{"compound": "Σ5(310) boundary in copper decorated with carbon and scandium", "method": "DFT-PBE", "grain-boundary energy γ_GB [J/m2]": -0.784, "solute segregation energy [eV per solute]": -1.08, "segregation energy ΔE_seg for the least favourably bound solute atom [eV]": -0.713, "GB expansion δz [Å]": 1.18}
{"compound": "cesium sodium titanium oxide CsNa3TiO4", "space_group": "Cmcm, No. 63", "method": "DFT-HSE06", "calculated E_gap [eV]": 4.82}
{"compound": "Si: silicon with 3 H added and 1 Si removed, in charge state +1, structure 5aecdb", "method": "DFT-r2SCAN", "energy relative to the initial configuration [eV]": -3.71}
{"compound": "Cu/Ru(0001) at 190 °C with an interlayer of Ir and −0.2% strain on the slab", "method": "RPBE", "E_exch with layer 2 (minimum) [eV]": 1.03, "CO adsorption energy E_ads [eV]": -0.754}
{"compound": "cesium lutetium thorium arsenide CsLuTh3As5", "space_group": "R3m, No. 160", "method": "DFT-PBE", "mass per unit volume [g cm⁻³]": 7.70, "atomization energy per atom [eV atom⁻¹]": 5.06, "N(E_F) [per eV per atom]": 0.23}
{"compound": "intermetallic Th2Zn", "space_group": "I4/mcm, No. 140", "system": "(110) slab", "method": "DFT-PBE", "γ_surf [J/m2]": 1.27}
{"compound": "GaSb–AlSb alloy (40% AlSb) doped with Ge to 10^19.1 cm⁻³, grown at 520 °C, anion share 0.5 and a hydrogen partial pressure of 10^−3 bar, with a post-growth anneal at 350 °C", "method": "VASP (PBEsol)", "log₁₀ of the hole density in cm⁻³": 19.10, "log10 of the solid solubility limit in atoms/cm³": 20.17, "supersaturation (μ − μ_sat) [eV]": -0.303}
{"compound": "potassium palladium chloride K2PdCl4", "space_group": "P4/mmm, No. 123", "method": "r²SCAN+rVV10", "cell volume per atom [Å³ per atom]": 28.1, "measured": "volume 28.77 Å³/atom (diffraction)"}
{"compound": "scrutinyite-type SnO2", "method": "r²SCAN+rVV10", "ΔH_f [eV atom⁻¹]": -1.94, "measured": "SnO2 (rutile, P42/mnm): formation enthalpy -138.8 kcal/mol"}
{"compound": "NaBiTeO6", "space_group": "P312, No. 149", "method": "r²SCAN+rVV10", "magnetic moment per atom [μB per atom]": 0.00}
{"compound": "Cr³⁺:Cs2NaScCl6", "method": "embedded-cluster CASCI(3,5) on r²SCAN orbitals", "E(²E) [eV]": 1.724, "⁴T_2 absorption [eV]": 1.374, "hν_em [eV]": 1.048}
{"compound": "Cu-exchanged B-FER zeolite with 0 Ge", "method": "Our DFT code (rVV10)", "−ΔE_ads(N2) [kJ/mol]": 85.2, "−ΔE_ads(CO2) [kJ/mol]": 48.8, "volumetric mass density [g cm⁻³]": 1.95, "PLD [Å]": 3.5}